Relaxed structures from a DFT study of La on Ta's site in LiTaO3 (R3c)

They can include metastable forms and reference structures, such as a clean host or a free molecule. Learned potentials proposed many of the starting structures, and made any amorphous part.

A periodic cell (LaLi16O48Ta15, charge -1, atomic moments summing to 0.9 μB), relaxed in r2SCAN with forces of up to 0.20 eV/Å left:
80
Lattice="5.1374 -8.8982 0 -5.1374 -8.8982 0 -5.1374 -2.9661 -9.201" pbc="T T T"
Li -7.674 -7.421 -9.142
Li -0.009 -11.849 -9.046
Ta -5.168 -14.854 -8.49
Ta -2.589 -10.324 -8.516
Ta -5.091 -5.958 -8.481
Ta -7.722 -10.373 -8.413
Li -2.598 -13.387 -7.932
O -1.672 -11.754 -7.747
O -4.344 -4.476 -7.653
O -4.227 -19.39 -7.585
O -4.488 -13.276 -7.576
O -4.135 -16.134 -7.511
O -6.796 -15.004 -7.528
O -1.626 -14.995 -7.476
O -6.67 -11.698 -7.473
O -4.211 -10.544 -7.523
O -7.071 -8.822 -7.504
O -1.902 -8.809 -7.539
O -4.131 -7.287 -7.503
Li -5.166 -8.883 -6.878
Li 0.002 -8.935 -6.818
Li -2.565 -4.406 -6.834
Ta -5.086 -11.903 -6.215
Ta -2.524 -7.4 -6.171
Ta -2.603 -16.238 -6.144
La -0.175 -12.028 -5.978
O -3.362 -12.026 -5.259
O -3.575 -17.622 -5.214
O -5.983 -13.202 -5.175
O -5.706 -10.352 -5.214
O -0.836 -10.03 -5.189
O -3.563 -8.675 -5.178
O -6.083 -7.671 -5.218
O -0.913 -7.496 -5.191
O -3.172 -5.841 -5.242
O -3.175 -3.136 -5.173
O -3.352 -14.823 -5.14
O -1.019 -13.778 -4.764
Li -7.662 -10.324 -4.663
Li -4.925 -6.208 -4.574
Li -2.599 -10.284 -4.489
Li -0.04 -5.946 -4.454
Ta -2.705 -13.299 -3.891
Ta -5.153 -8.926 -3.901
Ta -0.024 -8.898 -3.885
Ta -2.536 -4.381 -3.889
O -1.926 -11.783 -2.963
O -4.523 -7.329 -2.955
O -1.662 -17.995 -2.941
O -4.277 -13.52 -2.873
O 0.97 -13.51 -2.888
O 0.98 -10.263 -2.947
O -4.135 -10.204 -2.909
O 0.643 -7.335 -2.912
O -1.544 -5.794 -2.916
O -1.663 -14.634 -2.798
O -1.648 -9.054 -2.831
O -1.844 -2.928 -2.833
Li -0.044 -11.869 -2.234
Li -2.552 -7.395 -2.222
Li 2.51 -7.43 -2.249
Li 0.012 -2.97 -2.168
Ta 0.072 -14.831 -1.583
Ta -2.573 -10.35 -1.568
Ta 2.566 -10.374 -1.628
Ta -0.057 -5.968 -1.58
O -0.989 -16.104 -0.653
O -3.583 -11.744 -0.687
O 1.894 -8.831 -0.684
O 1.659 -6.119 -0.671
O -0.614 -13.275 -0.634
O 1.596 -11.654 -0.551
O -0.925 -10.598 -0.623
O -3.221 -8.852 -0.594
O -1.007 -7.283 -0.598
O -3.442 -6.127 -0.635
O -0.659 -4.419 -0.604
O -0.977 -1.681 -0.571
Li -2.571 -13.357 -0.031
Li -0.01 -8.899 -0.004
